{"formula": "Rh3PdGa2", "sg": "P2/m", "xc": "optPBE-vdW", "atomic volume [Å^3/atom]": 14.4}
{"formula": "FeRuRhGe", "sg": "F-43m", "xc": "r2SCAN meta-GGA", "atomic volume [Å^3/atom]": 13.5}
{"formula": "Y2O3", "sg": "Pbcn", "case": "at 5 GPa", "measured": "Y2O3 (Ia-3) at ambient pressure: volume 14.87 Å³/atom (diffraction)", "xc": "SevenNet-l3i5 (machine-learned potential)", "atomic volume [Å^3/atom]": 14.0}
{"formula": "Sr2Au", "sg": "P-3m1", "xc": "r2SCAN meta-GGA", "atomic volume [Å^3/atom]": 42.3}